DFT results

Compound  Space group  Case  Functional  Remark  Result  experimental value
SrCa$_3$Cu  Pm$\bar{3}$m, cubic  -  PET-OMAD-S (machine-learned potential)  -  polycrystalline longitudinal sound velocity 3.964 km/s; transverse sound velocity v$_t$ of the polycrystalline aggregate 2.214 km/s; Debye temperature from elastic constants 220.5 K  -
ordered Cs$_{0.4}$Li$_{0.6}$I  C2/m, monoclinic  at 4 GPa  DFT-HSE06  -  theoretical min. direct gap 5.109 eV  -
Na$_2$Pd$_3$  Immm, orthorhombic  -  DFT-r2SCAN  -  Debye temperature from elastic constants 194.6 K  -
In$_2$Al$_2$N$_3$P  Pmm2, orthorhombic  -  TM  -  electronic density of states near the Fermi level (within about 0.2 eV) 0.081 states/eV per atom  -
VSe  P63/mmc  +2% uniaxial strain along [0001]  DFT-r2SCAN  not the ground state  volume per atom 19.4 A^3/atom  unstrained VSe (P63/mmc): volume = 16.59 Å³/atom (diffraction)
TiSnS$_3$Se  C2/m, monoclinic  -  mBEEF  doubtful: it includes the strain energy of another functional's geometry  formation energy from the elements -0.80 eV atom⁻¹  -
Y2O2S  C2/c  -  DFT-PBEsol  -  D$_{calc}$ 4.840 g/cm^3; mean nearest-neighbour (NN) spacing 2.329 Å; cell parameter a 9.220 Å; lattice constant b 7.348 Å; unit-cell parameter c 6.557 Å; β angle of the conventional unit cell 131.6 deg  Y2O2S (P-3m1): density = 4.9 g/cm³ (Tb-activated phosphor)
ScCo$_4$Zn  F$\bar{4}$3m, cubic  +4.5% uniaxial strain along [111]  DFT-PBEsol  without LO-TO splitting  highest Γ-point phonon frequency 372 cm⁻¹  -